First-principles data

Task: estimate the rVV10 result for α′-Ag3In in Pm-3m (+3% uniaxial strain along [001]) (remark: doubtful: the k-mesh, or the interpolation on it, may be too coarse).
Answer: volume per atom 19.4 Å^3/atom
As measured, unstrained Ag3In (Pm-3m) has a volume of 17.79 Å³/atom (diffraction).

Q: What does PBE+U give for Ag₂Co₃Na₄O₆ in C2/c, No. 15?
A: The volume per atom is 13.4 Å^3/atom.